Computed values

K in Im-3m; revPBE; cell volume per atom 80 Å³/atom [observed: volume = 72.23 Å³/atom (78 K, diffraction)]
orthorhombic PtSi in Pnma; HSE06+D3; lattice parameter a 5.547 angstrom; b 3.513 angstrom; c-axis lattice parameter 5.891 angstrom [observed: a = 5.61, b = 3.6, c = 5.95 Å (powder, X-ray diffraction, on the paper's own axes)]
monoclinic CuO in C2/c; HSEsol; cell volume per atom 10 Å³/atom [observed: volume = 10.13 Å³/atom (diffraction)]
tetragonal hafnium germanate (HfGeO4) in No. 88; HSEsol; cell volume per atom 10 Å³/atom [observed: volume = 10.34 Å³/atom (diffraction)]
rock-salt ytterbium monoselenide; OFR2; G_iso 46.2 GPa; isotropic Young's modulus 110 GPa; aggregate Poisson's ratio 0.186; elastic stiffness constant C11 160 GPa; elastic stiffness constant C12 7.1 GPa; elastic stiffness constant C13 7.1 GPa
rhombohedral cobalt metatitanate (CoTiO3) in No. 148; r2SCAN+D3; spin magnetic moment μS on the cobalt atom 2.52 μB [observed: ordered moment = 3.08 μB (ilmenite, for Co, 1.5 K, neutron powder diffraction)]
orthorhombic antimony(III) selenide in No. 62, cell and ions relaxed in r2SCAN+rVV10; r2SCAN with spin-orbit coupling (remark: by independent particles and with the shift to HSE06's gap, at long wavelengths); refractive index n 3.92; optical birefringence 0.703 [observed: refractive index = 5.132 (at 633 nm, crystalline state, ellipsometry)]
permingeatite (Cu3SbSe4); DFT-PBEsol; formation energy from the elements -0.2 eV/atom [observed: formation enthalpy = -178.6 kJ/mol, or -0.2314 eV/atom (298 K, EMF)]
EuVO4 in I41/amd; rVV10; magnetization M 1.0 μB per atom
C15 Cr2Zr in No. 227; optB88-vdW; lattice parameter a 7.113 angstrom [observed: a = 7.195 Å (C15)]
Eu2O2(SO4) in C2/c; hybrid DFT (HSE06); formation energy from the elements -2.4 eV/atom
anatase (titania); PBEsol, harmonic, on the crystal relaxed again in that; highest zone-center phonon frequency with LO-TO splitting 841 cm^-1
cubic titanium dihydride; r2SCAN+rVV10; magnetization M 0.1 μB per atom
monoclinic Hg3Cs2I8 in No. 8; DFT (r2SCAN); cell volume per atom 48 Å³/atom [observed: volume = 45.23 Å³/atom (294 K, diffraction)]
zinc-blende cuprous chloride; DFT-PBE; highest zone-center phonon frequency with LO-TO splitting 175 cm^-1; νLO(Γ) 175 cm^-1 [observed: zone-centre LO phonon = 210 cm⁻¹ (from spacing of broad-band emission structure, low temperature, luminescence phonon structure)]
monticellite (CaMgSiO4) in Pnma; optB88-vdW; cell volume per atom 12 Å³/atom [observed: volume = 12.20 Å³/atom (diffraction)]
NaH3Se2O6 in P21/c; hybrid DFT (HSE06); cell volume per atom 13 Å³/atom
tetragonal CuBaSeF in No. 129, r²SCAN-relaxed geometry; r2SCAN0; computed electronic band gap 3.5 eV [observed: optical gap = 3.0 eV (at about 300 K)]
rock-salt EuSe in Fm-3m; AM05; cell volume per atom 27 Å³/atom [observed: volume = 29.66 Å³/atom (diffraction)]
CeCoIn5 in P4/mmm; r2SCAN+D4; G_iso 42.5 GPa; isotropic Young's modulus 105 GPa; aggregate Poisson's ratio 0.242; elastic stiffness constant C11 124 GPa; elastic stiffness constant C12 28.2 GPa; elastic stiffness constant C13 44.3 GPa
tetragonal BaTiO3 in P4mm; BLYP; cell volume per atom 14 Å³/atom [observed: volume = 12.81 Å³/atom (298 K, diffraction)]
magnesia (MgO); PBE0; lattice parameter a 4.202 angstrom [observed: a = 4.208 Å]
NdVO4 in I41/amd; hybrid DFT (HSE06); cell volume per atom 14 Å³/atom [observed: volume = 14.39 Å³/atom (diffraction)]
orthorhombic perovskite thulium orthoferrite; RPBE (remark: 4f moments left out); spin magnetic moment μS on the iron atom 3.60 μB